Simulation summary

| formula | symmetry | system | functional | computed energy band gap [eV] | expt. |
|---|---|---|---|---|---|
| gamma-P3N5 | Imm2 | at 4 GPa | HSE06 | 4.25 | P3N5 (amorphous): optical gap 5.1 eV (film, approximate value) |
| K4SiGeP4 | I222 | -1% uniaxial strain along [001] | r2SCAN+D3(BJ) | 1.33 | - |
| delafossite PtCoO2 | - | (0001) plane strained biaxially by +2.4%, remaining dimensions unchanged | PBEsol | 0.00 | unstrained PtCoO2 (delafossite 3R, R-3m): band gap 0 eV (metallic, no gap) |
| SrBiAsO6 | P312 | (0001)-plane biaxial strain: -1.2% | HSE06 | 3.65 | - |